{"compound": "monoclinic Mn3LiKO6", "space_group": "C2", "method": "r2SCAN+rVV10", "largest single-site spin moment (m_max) [μB]": 3.671}
{"compound": "tetragonal IrNa4O4", "space_group": "I4/m", "system": "-2.4% uniaxial deformation along [110]", "method": "GGA-PBE", "largest single-site spin moment (m_max) [μB]": 1.621, "total energy per atom referenced to zero strain [meV atom⁻¹]": 1.929, "σ (uniaxial, tension positive) [GPa]": -1.787}
{"compound": "monoclinic Cr3V4LuO12", "space_group": "C2/m", "method": "r²SCAN", "largest single-site spin moment (m_max) [μB]": 3.610}
{"compound": "orthorhombic NiAgNaO2", "space_group": "Cmc2_1", "method": "r²SCAN", "largest single-site spin moment (m_max) [μB]": 0.000}
{"compound": "tetragonal Sb2Sr2CaFe2O8", "space_group": "I4/mmm", "method": "r2SCAN+rVV10", "largest single-site spin moment (m_max) [μB]": 2.772}
{"compound": "orthorhombic Co3MnTi2", "space_group": "Pmma", "method": "GGA-PBE", "largest single-site spin moment (m_max) [μB]": 3.230}
{"compound": "tetragonal Cd8Co4Hf", "space_group": "I4/mmm", "method": "GGA-PBE", "largest single-site spin moment (m_max) [μB]": 1.430}
{"compound": "monoclinic AlGa2GdO6", "space_group": "Cm", "method": "GGA-PBE", "largest single-site spin moment (m_max) [μB]": 6.764}
{"compound": "BaMnS3", "space_group": "P63/mmc", "system": "spins alternating (0001) planes", "method": "r²SCAN", "largest single-site spin moment (m_max) [μB]": 3.125}
{"compound": "hexagonal MnCsI3", "space_group": "P6_3/mmc", "system": "+3% equibiaxial strain in (0001)", "experimental value": "unstrained MnCsI3 (P63/mmc): ordered moment = 3.7 μB (for Mn, at a low temperature, by neutron scattering)", "method": "GGA-PBEsol", "largest single-site spin moment (m_max) [μB]": 4.324}
{"compound": "orthorhombic V3FeO6F2", "space_group": "Amm2", "method": "PBE+U", "largest single-site spin moment (m_max) [μB]": 4.340}
{"compound": "CoVCrO4", "space_group": "Imma", "method": "PBE+U", "largest single-site spin moment (m_max) [μB]": 2.940}
{"compound": "Hf3ZrV2", "space_group": "Fd-3m", "method": "GGA-PBE", "largest single-site spin moment (m_max) [μB]": 0.000}
{"compound": "cubic Zn6Ni7Ge2", "space_group": "Fd-3m", "method": "GGA-PBE", "largest single-site spin moment (m_max) [μB]": 0.000}
{"compound": "mcconnellite (CrCuO2)", "experimental value": "ordered moment = 2.8 μB (single crystal, for Cr, 5 K, neutron diffraction)", "method": "GGA-PBEsol", "remark": "not the ground state", "largest single-site spin moment (m_max) [μB]": 2.436}
{"compound": "monoclinic FePO4", "space_group": "P2_1/c", "experimental value": "FePO4 (Pnma): ordered moment = 4.15 μB (for Fe, at 2 K, by neutron diffraction, on a powder)", "method": "PBE+U", "largest single-site spin moment (m_max) [μB]": 4.320}
{"compound": "layered Li2MnO3", "space_group": "C2/m", "system": "+1.6% uniaxial strain along [010], other dimensions held", "experimental value": "unstrained Li2MnO3 (C2/m): ordered moment = 2.345 μB (for Mn, 6 K, neutron powder diffraction)", "method": "PBE+U", "largest single-site spin moment (m_max) [μB]": 2.932}
{"compound": "FePb2TaO6", "space_group": "C2/m", "experimental value": "FePb2TaO6 (alloy, R3m): ordered moment = 3.08 μB (for Fe, 10 K, neutron powder diffraction)", "method": "GGA-PBE", "largest single-site spin moment (m_max) [μB]": 4.192}
{"compound": "cubic MoMnBa2O6", "space_group": "Fm-3m", "experimental value": "ordered moment = 3.87 μB (for Mn, in a non-collinear model, at 1.5 K, by neutron diffraction, on a powder)", "method": "GGA-PBEsol", "largest single-site spin moment (m_max) [μB]": 3.544}
{"compound": "orthorhombic HfGe2VO8", "space_group": "C222", "method": "GGA-PBE", "largest single-site spin moment (m_max) [μB]": 0.961}
{"compound": "trigonal FeLiTl2F6", "space_group": "P-3m1", "method": "GGA-PBEsol", "largest single-site spin moment (m_max) [μB]": 4.040}
{"compound": "mawbyite (H2PbFe2As2O10)", "system": "moments aligned ferromagnetically", "method": "PBEsol+U", "largest single-site spin moment (m_max) [μB]": 4.326}
{"compound": "BaPbFeBiO6", "space_group": "F-43m", "system": "spins alternating (001) planes", "method": "GGA-PBEsol", "largest single-site spin moment (m_max) [μB]": 2.651, "energy difference E − E(FM start) [meV per Fe atom]": -43.00}
{"compound": "tetragonal TaCrO4", "space_group": "I4_1md", "system": "+3% equibiaxial strain in (001)", "method": "GGA-PBE", "largest single-site spin moment (m_max) [μB]": 2.987}